Crystal  Space group  Method  Result  observed
Sc3Os2Si3  Cmcm  r²SCAN  volumetric mass density 7.37 g/cm^3; energy relative to the most stable decomposition products 9 meV/atom; energy of cohesion 6.17 eV/atom; total DOS at the Fermi energy 0.35 per eV per atom  -
lutetium copper silicide (LuCuSi)  P-6m2  r²SCAN  heat of formation -0.67 eV/atom  -
potassium hexatitanate  C2/m  r2SCAN+rVV10  modulus of elasticity in shear 36 GPa; tensile modulus 91 GPa  -
D88 Zr<sub>5</sub>Si<sub>3</sub>  -  GGA-PBEsol  heat of formation -0.89 eV/atom  formation enthalpy -0.794 eV/atom
caesium chlorate  R3m  r²SCAN  calculated E<sub>g</sub> 5.79 eV  -
rubidium silver fluoride (RbAgF<sub>4</sub>)  I4/mcm  PBE0  V/N 19.3 Å^3/atom  -
LaPtCu intermetallic  P6<sub>3</sub>/mmc  r²SCAN  heat of formation -0.81 eV/atom  -
UCuSn intermetallic  P6<sub>3</sub>mc  r²SCAN  energy released on reaction with ice 3.41 eV per molecule  -
lead manganese fluoride (PbMnF<sub>4</sub>)  Fdd2  PBE+U  site magnetic moment (max.) 4.19 μB; magnetization 0.00 T; energy gain of the FM state over the most stable alternative spin configuration -5 meV per magnetic atom  -
yttrium scandium fluoride (YScF<sub>6</sub>)  Fm-3m  r²SCAN  net magnetization 0.00 Bohr magnetons per atom  -
EuGa<sub>4</sub> intermetallic  I4/mmm  GGA-PBE  site magnetic moment (max.) 6.81 μB; magnetization 0.77 T; abs((N_↑ − N_↓)/(N_↑ + N_↓)) at E<sub>F</sub> 36 %; energy gain of the FM state over the most stable alternative spin configuration 1 meV per magnetic atom  saturation moment per atom 1.38 μB (single crystal, in a saturating field, saturation magnetization)
calcium yttrium hydride (Ca<sub>2</sub>YH<sub>7</sub>)  Imm2  r2SCANh  calculated lowest direct bandgap 2.62 eV; volumetric mass density 2.63 g/cm^3; energy relative to the most stable decomposition products 49 meV/atom  -
lithium beryllium aluminum sulfide (LiBe<sub>2</sub>AlS<sub>4</sub>)  Pmn2<sub>1</sub>  GGA-PBE  volumetric mass density 2.20 g/cm^3; energy relative to the most stable decomposition products 44 meV/atom; energy of cohesion 4.23 eV/atom  -
liberite (lithium beryllium silicate)  -  r²SCAN  clamped-ion permittivity ε<sub>∞</sub> computed with the r2SCAN functional 2.67  -
cesium potassium bromide (CsK<sub>4</sub>Br<sub>5</sub>)  I4/mmm  r2SCAN+rVV10  net magnetization 0.00 Bohr magnetons per atom  -
Nb<sub>9</sub>B<sub>2</sub>C<sub>7</sub>  Cmmm  r²SCAN  V/N 11.3 Å^3/atom  -